Simulation summary

Formula & Space group & Case & Method & Volume per atom [A^3/atom] & measured \\
\hline
RhAg5 & P4/mmm & - & DFT-LDA & 15.5 & - \\
rhombohedral AlRhF$_{6}$ & #148 & - & PET-OMAD-S (machine-learned potential) & 11.3 & - \\
ScPd5Si & P4/mmm & - & MS-PBEl & 15.4 & - \\
B11 TiCu & - & -1.2% isotropic strain within the (100) plane & GGA-PBEsol & 13.7 & unstrained TiCu (P4/nmm): volume 14.22 Å³/atom (diffraction) \\